Simulation summary

tetragonal Rb2ZnGeTe4 in I-42m, No. 121
functional: MS2
calculated bandgap: 1.0 eV

rhombohedral Bi3SbSe2Te4 in R3m, No. 160, uniaxial [1-100] strain of +0.75%
functional: HSE06+D3(BJ)
calculated bandgap: 0.6 eV

InSbS3 in Cmc21, -1.2% uniaxial strain along [010]
functional: rVV10
remark: without LO-TO splitting
highest-frequency Γ mode without LO–TO splitting: 293 cm^-1

Li2PbGeS4 in I-42m, +1.2% uniaxial strain along [001]
functional: r²SCAN
cell length a: 6.500 Å
c lattice constant: 7.966 Å
D_calc: 4.163 g cm⁻³
⟨d_NN⟩: 2.382 Å
minimum first-shell distance around Pb: 3.059 Å
largest Pb–ligand distance in the first coordination shell: 3.261 Å
experimental value: unstrained Li2PbGeS4 (tetragonal, I-42m): a = 6.522, c = 7.76 Å (173 K), density 4.244 g/cm³ (173 K, calculated from X-ray cell)

TaW2Mo3 in P4/mmm
functional: r²SCAN
cell length a: 3.175 Å
c lattice constant: 9.553 Å
D_calc: 14.42 g cm⁻³
⟨d_NN⟩: 2.741 Å

SrNiSi3 in Fmm2
functional: r²SCAN
volume: 17 Å³/atom

trigonal In3AlP2Sb2 in P3m1, No. 156
functional: GGA-PBEsol
volume: 28 Å³/atom

rhombohedral KTlPb2Cl6 in R3, No. 146, +1% (10-10) biaxial strain
functional: DD-RSH-CAM
calculated smallest valence-to-conduction band gap at the same k-point: 4.939 eV

trigonal ScPd2AgGa2 in P-3m1, No. 164
functional: r2SCAN+D3(BJ)
volume: 16 Å³/atom

rhombohedral PtNi3O6 in R3, No. 146, +3% (0001) biaxial strain
functional: LDA+U
largest local magnetic moment (spin contribution): 1.642 μB

β-lead dioxide in P42/mnm, No. 136, +2.4% (100) biaxial strain
functional: PET-OMAD-S (machine-learned potential)
ΔE vs. the undeformed cell: 6.393 meV atom⁻¹
average in-plane stress (σ_xx + σ_yy)/2 (tensile > 0): 3.130 GPa

trigonal HfPt2Se4Te2 in P-3m1, No. 164
functional: optB88-vdW
remark: doubtful: it includes the strain energy of another functional's geometry
enthalpy of formation: -0.7 eV/atom

tetragonal CoNiAg in I4mm, No. 107
functional: GGA-PBEsol
bulk modulus K: 173 GPa

cubic Ti2WNi in Fm-3m, No. 225, uniaxial [001] strain of +1%
functional: GGA-PBEsol
volume: 14 Å³/atom

trigonal TiNb2CN2 in P3m1, No. 156
functional: PET-OMat-S (machine-learned potential)
lowest zone-centre optic mode frequency (negative when imaginary): 134.4 cm^-1

tetragonal ZnHfN2 in I-42d, No. 122
functional: WC
m_e*: 0.61 m_0

cubic Sr2Sn in Fm-3m, No. 225, P = 4 GPa
functional: PET-MAD-S 1.6 (machine-learned potential)
volume: 38 Å³/atom
experimental value: Sr2Sn (Pnma) at ambient pressure: volume 37.95 Å³/atom (diffraction)

trigonal CsKPbF6 in P3m1, No. 156
functional: HISS
highest phonon frequency at q = 0 for the cell used in the calculation: 550.1 cm^-1

γ-magnesium orthogermanate, uniaxial [001] strain of -3%
functional: BLYP
lowest zone-centre optic mode frequency (negative when imaginary): 182.6 cm^-1

orthorhombic zirconium monotelluride in Pnma, No. 62, with the lattice vectors of TiTe
functional: PET-OMat-S (machine-learned potential)
lowest zone-centre optic mode frequency (negative when imaginary): 82.58 cm^-1

monoclinic MgCu2SnSe3Te in Cm, No. 8
functional: r²SCAN
lowest zone-centre optic mode frequency (negative when imaginary): 54.47 cm^-1

rhombohedral Cd3Sn2S3Se2 in R3m, No. 160, P = 2 GPa
functional: PET-OMAD-S (machine-learned potential)
remark: without LO-TO splitting
highest-frequency Γ mode without LO–TO splitting: 242 cm^-1

monoclinic Sn3Pb3C4Ge2 in Cm, No. 8
functional: GGA-PBEsol
bulk modulus K: 79 GPa

monoclinic Nb2Ta2CN3 in Pm, No. 6
functional: SevenNet-l3i5 (machine-learned potential)
lowest zone-centre optic mode frequency (negative when imaginary): 135.1 cm^-1

tetragonal Ba4CaTe5 in I4/mmm, No. 139, +1.6% (110) biaxial strain
functional: HSE
calculated smallest valence-to-conduction band gap at the same k-point: 2.305 eV
ΔE vs. the undeformed cell: 5.010 meV atom⁻¹
average in-plane stress (σ_xx + σ_yy)/2 (tensile > 0): 1.151 GPa

hexagonal ZrC2 in P6/mmm, No. 191
functional: AM05
calculated bandgap: 0.0 eV

tetragonal Ru2NiGa in P4/mmm, No. 123
functional: WC
calculated bandgap: 0.0 eV

Hg3STe2 in C2
functional: MACE-MPA-0 (machine-learned potential)
G_Hill: 8.54 GPa
E_VRH: 21.69 GPa
Poisson's ratio ν_H in the Hill approximation: 0.271
longitudinal wave speed c_L in a polycrystal: 1.886 km s⁻¹
S-wave velocity of the polycrystalline material: 1.058 km s⁻¹
θ_D^el: 110.1 K

MgAg2GeSe4 in I-4
functional: GGA-PBEsol
remark: without LO-TO splitting
highest-frequency Γ mode without LO–TO splitting: 274 cm^-1

Na2AlGaTe4 in I-42m
functional: r2SCAN-L
hole effective mass (harmonic mean over directions): 0.547 m_0

tetragonal BeAuVO4 in I-4, No. 82
functional: SevenNet-l3i5 (machine-learned potential)
remark: without LO-TO splitting
highest-frequency Γ mode without LO–TO splitting: 807 cm^-1

hexagonal Cs2AgAuTe2 in P-6m2, No. 187
functional: N12
enthalpy of formation: -0.6 eV/atom